Calculated properties

Formula, Symmetry, Case, expt., Theory, Remark, Result
Ta3Hf4VSi8, Pmm2, -, -, PBE, -, N(E) within ~0.4 eV of E_F 0.510 states/eV per atom
LaMnSi2, P4/mmm, -, -, PBEsol, -, E_f -0.36 eV per atom
yttrium scandium aluminum nitride YSc₃AlN₅, "Cm, no. 8", (010) plane strained biaxially by +0.5%, -, PET-OMat-S+D3(BJ) (machine-learned potential), -, E_strain 0.626 meV/atom; average in-plane stress (σ_xx + σ_yy)/2 (tensile > 0) 1.735 GPa
magnesium mercury zinc telluride MgHgZnTe₃, "Cm, no. 8", -, -, r2SCAN, -, computed band gap 1.25 eV
RhCuAl, Fmmm, -, -, SCAN, -, atomic volume 13.4 A^3/atom
Hf₂S₃Te, "P3m1, no. 156", same cell size and shape as Mo₂S₃Te, -, rVV10, -, average nearest-neighbor distance ⟨d_NN⟩ 2.577 angstrom; average distance from the Hf site to its 6 nearest neighbors 2.621 angstrom
wurtzite InP, -, -, "InP (P63mc): band gap 1.42 eV (nanostructure, 300 K, photoluminescence)", HSE06, -, computed lowest direct band-gap energy E_dir 1.304 eV
PbSi₆C₄Ge₃, "R3m, no. 160", -, -, PBE, -, atomic volume 15.2 A^3/atom
kappa-Al₂O₃, -, -, volume 9.03 Å³/atom (diffraction), PET-MAD-S 1.6 (machine-learned potential), -, atomic volume 9.0 A^3/atom
CrB-type CaSi, Cmcm, at 2 GPa, -, PBE, doubtful, average v_F 3.432 10⁵ m/s
indium sulfide InS, "Pnnm, no. 58", initial symmetry P21/c, volume 23.29 Å³/atom (diffraction), LDA, doubtful: it relaxed to a cell whose proportions differ from the given one's by over 8%, atomic volume 22.0 A^3/atom
2H-Si, -, -, "Si (phase not stated): smallest direct gap 3.4 eV (4.2 K, at the Γ point)", GW (G0W0 from PBE), -, computed lowest direct band-gap energy E_dir 1.652 eV